First-principles data

## Hf2SnSSe5 (P3m1), neutral V_Se defect (site 2 of 5), 36-atom cell
DD-r2SCANH results
remark: doubtful: the moment doesn't fit the electron count, so bands are partly filled on this k-mesh
calculated widest gap near the Fermi level: 0.368 eV
calculated gap between filled and empty levels: 0.000 eV
net spin moment of the cell: 1.5 μB
largest spin moment on one atom: 0.159 μB

## Ge5Si2C (Cmm2), neutral Cu_i defect, 32-atom cell, from the pure elements
MACE-MPA-0 (machine-learned potential) results
formation energy: 0.52 eV

## In3GaSe4 (Cm), atomically thin sheet, 2 layers
PET-OMAD-S+D3(BJ) (machine-learned potential) results
cleavage energy: 0.51 J/m²

## L21 ScNi2Ga(110) surface, 8.4 Å film
PBEsol results
density of states within about 0.2 eV of the Fermi level: 0.673 states/eV per atom

## SrNi2Si2N(100) surface (I4/mmm), 9.5 Å film
vdW-DF2 results
work function: 3.94 eV

## Pd5Se4 (P21/c)
r2SCAN results
volume: 18.8 Å³ per atom

## Mg2Al3B10 (P6/mmm)
LDA results
density of states within about 0.4 eV of the Fermi level: 0.104 states/eV per atom

## Ba3ZrTi2O9 (Amm2), F_O defect (next to 1 Ti), 1 in 18
r2SCAN results
net spin moment of the cell: 1 μB
largest spin moment on one atom: 0.293 μB

## Y4CS3 (I4/mmm)
PBEsol results
lowest optical phonon at the zone centre (negative if imaginary): 97.71 cm⁻¹

## VCr(111) surface (Fd-3m), 16.6 Å film
r2SCAN+rVV10 results
surface energy: 3.77 J/m²

## WAs(110) surface (I41md), 3.5 Å film
r2SCAN+rVV10 results
work function: 4.58 eV

## NiSe (P-3m1), sheet, 4 layers
r2SCAN results
density of states within about 0.2 eV of the Fermi level: 0.838 states/eV per atom

## Rb2LiTiCl6 (P-3m1), (10-10) surface, 12.1 Å film
HSE12s results
ionization energy: 5.89 eV

## W3Mo3Cr2N8 (P3m1)
OFR2 results
remark: doubtful: it includes the strain energy of another functional's geometry
formation energy: -0.55 eV per atom

## Sc4Au3Ge (R-3m), (10-10) surface, 5.5 Å film
PBEsol results
surface energy: 1.30 J/m²

## Nb8FeCo7Si8 (Fmm2), close pair
r2SCAN results
shortest distance between the two Fe atoms: 3.978 Å

## HfZrSn (P-62m)
r2SCAN results
formation energy: -0.49 eV per atom

## ScHf2Zr4Ti (P4/mmm), neutral Ti interstitial, 32-atom cell, from the pure elements
HSE06 results
remark: doubtful: it includes the strain energy of another functional's geometry
formation energy: 2.45 eV

## MgNbCo2(110) surface (P4/mmm), 6.4 Å film
PBEsol results
density of states within about 0.2 eV of the Fermi level: 0.741 states/eV per atom
largest spin moment on one atom: 0.000 μB

## TiTa2WN4 (P3m1), Pb_Ta defect (site 1 of 2), 1 in 8
r2SCAN+SOC results
density of states within about 0.4 eV of the Fermi level: 0.285 states/eV per atom

## BaPdGa6 (P4/mmm), In_Pd defect, 1 in 4
r2SCAN+SOC results
substitution energy: 1.48 eV

## PuP (Fm-3m)
LDA results
volume: 21.0 Å³ per atom
observed: volume 22.71 Å³/atom (diffraction)

## Cd4Hg3SeTe6 (P1), neutral V_Te defect (site 1 of 6), 28-atom cell, from the pure elements
LDA results
remark: doubtful: it includes the strain energy of another functional's geometry
formation energy: 3.05 eV

## WRh (P-1)
PBEsol results
volume: 14.4 Å³ per atom

## Ta4V4GaGe3 (P2/m)
HSE06 results
formation energy: -0.37 eV per atom

## FeAs4 (C2/m)
SevenNet-l3i5 (machine-learned potential) results
remark: without LO-TO splitting
highest zone-center phonon: 308 cm⁻¹

## BaLa2SnO6 (P21/c)
SevenNet-0 (machine-learned potential) results
bulk modulus: 93 GPa

## Pb5SnTe6 (P-3m1), In_Pb defect (site 1 of 3), 1 in 15
r2SCAN results
remark: doubtful
substitution energy: 0.52 eV

## CoPdSb2 (P-3m1)
PET-OMat-S (machine-learned potential) results
volume: 18.9 Å³ per atom

## LaSc2Ga2(100) surface (I4/mmm), 4.4 Å film
LDA results
work function: 2.87 eV

## Ca2AsH(100) surface (P4/nmm), 6.5 Å film
SCAN+rVV10 results
calculated band gap: 1.67 eV

## Ba3Pd2Ge4 (C2/m)
MACE-MPA-0 (machine-learned potential) results
volume: 27.9 Å³ per atom